Crystal & Space group & System & Functional & Remark & Work function [eV] & observed \\
\hline
ZrTi₃N₄ (zirconium titanium nitride) & C2/m, monoclinic & (010) facet, film 7.6 angstroms in thickness & GGA-PBEsol & - & 2.9 & - \\
CoNiGeSi & P21/m & (001) surface, 11.7 Å film & GGA-PBEsol & - & 4.5 & - \\
δ-AuSn(101̄0) & - & film 18.8 angstroms in thickness & GGA-PBEsol & - & 4.3 & - \\
gallium antimonide(100) & I4̄m2, tetragonal & film 13.6 angstroms in thickness & r2SCAN+D3(BJ) & - & 4.3 & GaSb (F-43m): work function 4 eV (single crystal, (100) face, p-type) \\
Pb₂SeTe(112̄0) & R3̄m, rhombohedral & film 6.8 angstroms in thickness & LDA & - & 4.5 & - \\
bcc lithium metal(110) & - & film 9.7 angstroms in thickness & r²SCAN & - & 3.3 & Li (bcc, Im-3m): work function 2.9 eV (polycrystal, field emission) \\
LaMn2Ge2 & I4/mmm & (101) surface, 7.6 Å film & GGA-PBE & - & 4.3 & - \\
C & Fmmm & sheet, 1 layer & rVV10 & - & 4.3 & C (graphene, P63/mmc): work function 4.6 eV (monolayer) \\
Ru-Ni-Al compound RuNiAl₂ & P4/mmm, tetragonal & (110) facet, film 6.3 angstroms in thickness & vdW-DF-cx & - & 4.7 & - \\
ZrTi2N3 & Immm & (010) surface, 8.8 Å film & GGA-PBE & - & 2.6 & - \\
TiMoN₂ (titanium molybdenum nitride) & P6̄m2, hexagonal & (112̄0) facet, film 4.3 angstroms in thickness & GGA-PBE & - & 3.6 & - \\
Fe-Co-Pd-Ni compound Fe₃CoPdNi & Amm2, orthorhombic & (010) facet, film 5.6 angstroms in thickness & GGA-PBEsol & - & 4.7 & - \\
Ta2NbC2Si & I4mm & (110) surface, 8.7 Å film & GGA-PBE & - & 4.3 & - \\
ω-zirconium(0001) & P6/mmm, hexagonal & film 14.5 angstroms in thickness & vdW-DF-cx & - & 2.8 & Zr (P63/mmc): work function 4 eV \\
VSSe & P6₃mc, hexagonal & nanosheet, 1L & MS2 & doubtful & 5.5 & - \\
RuIrO₄ (ruthenium iridium oxide) & P4̄2₁m, tetragonal & (100) facet, film 4.5 angstroms in thickness & LDA & doubtful & 5.8 & - \\
manganese(II) oxide & - & (110)-oriented film, roughly 9 Å in thickness, outermost Mn sites occupied by Fe & GGA-PBEsol & - & 3.7 & - \\
Cd₂NF(112̄0) & R3̄m, rhombohedral & film 5.2 angstroms in thickness & AM05 & - & 4.3 & - \\
face-centered cubic ruthenium(111) & - & film 6.5 angstroms in thickness & r2SCAN+rVV10 & - & 5.2 & Ru (hcp, P63/mmc): work function 4.71 eV (298 K) \\
MnP-type nickel monosilicide(100) & - & film 7.7 angstroms in thickness & GGA-PBEsol & - & 4.9 & NiSi (Pnma): work function 4.84 eV (approximate value) \\
W-Mo compound W₃Mo₄ & C2/m, monoclinic & (110) facet, film 4.3 angstroms in thickness & r²SCAN & - & 4.4 & - \\
W3Ag & Cmmm & (010) surface, 8.8 Å film & GGA-PBEsol & - & 4.8 & - \\
Sn3H & - & sheet & MS2 & doubtful & 4.7 & - \\
NbWO₄ (niobium tungsten oxide) & Cmmm, orthorhombic & (100) facet, film 13.9 angstroms in thickness & LDA & - & 5.0 & - \\